Calculated properties

When orthorhombic Ti4MoCN4 (Imm2) (+1.5% uniaxial strain parallel to [010]) is calculated with PBE, the longest Mo bond length in the first coordination shell is 2.182 Å and the average lateral strain is -0.266 %.

We ran r²SCAN on monoclinic CsVAs2O8 (C2/m) and found that its maximum spin magnetic moment on a single atom is 0.000 μ_B.

When tetragonal Sr2RuNbO6 (P4/mmm) is calculated with r²SCAN (remark: doubtful), the near-Fermi-level density of states (DOS, window half-width ≈ 0.2 eV) is 0.143 states/eV per atom, the spin polarization near the Fermi level is -90.19 % and the maximum spin magnetic moment on a single atom is 0.613 μ_B.

We ran MACE-MPA-0 (machine-learned potential) on orthorhombic Pb3CdSn2S6 (Cmmm) (biaxial ε_∥ = -0.75%, (100) plane) and found that its volume per atom is 25.2 Å3/atom.

When tetragonal Ti4CN (I-4m2) (biaxial ε_∥ = -0.5%, (001) plane) is calculated with PET-MAD-S 1.6 (machine-learned potential), the strain energy is 0.837 meV per atom and the average in-plane stress (tensile positive) is -2.090 GPa.

When NaNbSe2 (P63/mmc) (+2.4% biaxial strain in the (0001) plane) is calculated with MACE-MPA-0 (machine-learned potential), the wavenumber of the lowest-lying optical phonon at the Brillouin zone centre (negative if imaginary) is 31.53 cm^-1.

When CdZn4S5 (P3m1) (+2% biaxial strain in the (0001) plane, other dimensions held) is calculated with PBEsol, the calculated direct band gap is 1.411 eV. In the lab, CdZn4S5 (alloy, F-43m) shows a band gap of 3.25 eV (film, 190 nm, optical absorption).

We ran PBE on rhombohedral Mg2Hg2S3Se (R3m) and found that its volume per atom is 25.8 Å3/atom.

When inverse Heusler Mn2CoGe (F-43m) is calculated with r²SCAN+rVV10, the near-Fermi-level density of states (DOS, window half-width ≈ 0.2 eV) is 0.940 states/eV per atom, the avg. Fermi velocity v_F is 2.842 10⁵ m/s, the spin polarization near the Fermi level is -55.88 % and the maximum spin magnetic moment on a single atom is 3.350 μ_B.

When hexagonal AuCuV2Se4 (P-6m2) is calculated with SevenNet-l3i5 (machine-learned potential), the volume per atom is 19.7 Å3/atom.

When a two-dimensional (2D) nanosheet of ordered AlSe0.5S0.5 is calculated with PBE, the wavenumber of the lowest-lying optical phonon at the Brillouin zone centre (negative if imaginary) is 36.60 cm^-1.

We ran PBEsol on orthorhombic ordered CdS0.8Se0.2 (Imm2) and found that its calculated VBM–CBM gap is 0.81 eV.